Au₃Sn₂ (space group Fdd2, no. 43) by r2SCAN meta-GGA -> V/N 21.2 Å^3/atom
Ta₃Ir₂PdGaAlIn (space group Pm, no. 6) by PET-OMAD-S (machine-learned potential) -> V/N 15.9 Å^3/atom
griceite (LiF) by optB88-vdW -> V/N 8.3 Å^3/atom; vs measured: volume 8.17 Å³/atom (diffraction)
Ag4MnCoAl2S8 (space group C2) by r2SCAN meta-GGA -> V/N 21.0 Å^3/atom
BaCaAg₂S₂F₂ (space group P4mm, no. 99) by r2SCAN meta-GGA -> V/N 19.1 Å^3/atom
Ca₂HgSn (space group Fm3̄m, no. 225) by DFT (PBEsol) -> V/N 26.9 Å^3/atom
In₅AlP₆ (space group R3, no. 146) by HSE06 hybrid DFT -> V/N 24.7 Å^3/atom
Nb₃CoBi (space group P2₁/m, no. 11) by HSE06 hybrid DFT -> V/N 18.2 Å^3/atom
Li2SiSe2S (space group Cmc21) by WC -> V/N 21.7 Å^3/atom
corundum-type In₂O₃ (space group R3̄c, no. 167) by MACE-MPA-0 (machine-learned potential) -> V/N 13.2 Å^3/atom; vs measured: volume 12.61 Å³/atom (diffraction)
BaCa₃Co₂Na₂N₂ (space group Fmmm, no. 69) by r2SCAN meta-GGA -> V/N 20.8 Å^3/atom
Mg3Au2Zn (space group P4/mmm) by SevenNet-0 (machine-learned potential) -> V/N 18.0 Å^3/atom
Ti4Co16CuNi3 (space group P-43m) by DFT (PBEsol) -> V/N 11.4 Å^3/atom
OsRuP₄ (space group P2/m, no. 10) by DFT (PBEsol) -> V/N 14.4 Å^3/atom
Pt2Ni5Ga2 (space group C2/m) by r2SCAN meta-GGA -> V/N 12.2 Å^3/atom
AuAg₂In₄ (space group P1̄, no. 2) by MACE-MPA-0 (machine-learned potential) -> V/N 23.4 Å^3/atom